First-principles data

1. ordered Hg<sub>0.5</sub>Zn<sub>0.5</sub>S (space group P3m1, no. 156): LDA calculated VBM–CBM gap 0.31 eV
2. beta-Si<sub>3</sub>N<sub>4</sub> (space group P6<sub>3</sub>/m, no. 176), at 5 GPa: rSCAN calculated VBM–CBM gap 5.08 eV; vs experiment: Si3N4 (amorphous) at ambient pressure: band gap 5.0 eV (stoichiometric)
3. TiTaNb<sub>2</sub>N<sub>4</sub> (space group P4/mmm, no. 123): PBEsol calculated VBM–CBM gap 0.00 eV
4. Li<sub>2</sub>SiO<sub>3</sub> (space group Cmc2<sub>1</sub>, no. 36): HSE06@PBE calculated VBM–CBM gap 7.07 eV
5. ordered GaSe<sub>0.5</sub>S<sub>0.5</sub> (space group P3m1, no. 156), at 4.5 GPa: rev-vdW-DF2 calculated VBM–CBM gap 0.93 eV
6. B1 RbBr, -1% [001] uniaxial strain: GW (G0W0 from PBE) calculated VBM–CBM gap 6.78 eV; vs experiment: unstrained RbBr (rock salt, Fm-3m): band gap 7.2 eV (mostly low-temperature values)
7. Ge<sub>2</sub>SbGaTe<sub>5</sub> (space group P3m1, no. 156), +2% biaxial (0001) strain at constant perpendicular cell length: rev-vdW-DF2 calculated VBM–CBM gap 0.00 eV
8. Ga<sub>2</sub>AlN<sub>3</sub> (space group R3, no. 146): LDA calculated VBM–CBM gap 2.75 eV; vs experiment: Ga2AlN3 (alloy, P63mc): band gap 4.09 eV (film, photoluminescence peak)
9. Hf<sub>2</sub>ZrGeO<sub>8</sub> (space group Amm2, no. 38): GW (G0W0 from PBEsol) calculated VBM–CBM gap 4.02 eV
10. LuLiH<sub>2</sub>F<sub>2</sub> (space group R3m, no. 160), at 8 GPa: PBE0@PBE calculated VBM–CBM gap 5.86 eV
11. B1 AlN: rSCAN calculated VBM–CBM gap 5.42 eV; vs experiment: AlN (wurtzite, P63mc): band gap 6.2 eV (300 K, direct)
12. Sc2GeHfO7 (space group Cm): revTPSS calculated VBM–CBM gap 4.52 eV